Crystal  Symmetry  Theory  Result  experiment
Hf₂PbC MAX phase  -  r2SCAN  B_0 134 GPa  -
praseodymium protactinium oxide PrPaO₄  I4₁/amd  r2SCAN  ΔE_f -3.93 eV atom⁻¹  -
sodium iron oxide Na₆Fe₄O₉  P1̄  r2SCAN  ΔE_f -1.72 eV atom⁻¹  -
cesium nickel oxide CsNiO₂  C2/c  HSE06  HSE06 band gap 3.25 eV  -
tetragonal MnCuAs  P4/nmm  r2SCAN+rVV10  calculated E_g 0.00 eV  -
cadmium palladium fluoride CdPdF₆  R3̄  r2SCAN  theoretical density 5.11 g cm⁻³; decomposition energy (negative if stable) -79 meV/atom; atomisation energy per atom 3.17 eV atom⁻¹  density = 5.16 g/cm³ (LiSbF6 type, X-ray)
potassium cadmium indium chloride KCd₂InCl₆  Fm3̄m  HSE06  calculated E_g 3.17 eV  -
KB₂F₇  P2₁/c  r2SCAN  ΔE_f -3.14 eV atom⁻¹  -
Ca2ScSbO6  P21/c  PBE  magnetic moment 0.00 μB per atom  -
strontium platinum fluoride SrPtF₆  R3̄m  r2SCAN  B_0 66 GPa  -
Ag₂SrSiSe₄  I4̄2m  HSE06  calculated E_g (direct) 1.78 eV; theoretical density 5.30 g cm⁻³; decomposition energy (negative if stable) -20 meV/atom  -
NaCrSe2  Fd-3m  PBE  atomic volume 20.7 Å³/atom  NaCrSe2 (R-3m): volume = 20.34 Å³/atom (4 K, diffraction)